Calculated properties

Q: What does DFT-PBEsol give for double perovskite Cs2CuBiCl6 (Fm-3m, no. 225) (pressure: 4 GPa)?
A: The electron effective mass m* is 0.38 m0.

Q: What does DFT-r2SCAN give for Ag (Fm-3m, no. 225)?
A: The bulk modulus is 104 GPa.
Measurements on it find a bulk modulus of 101 GPa.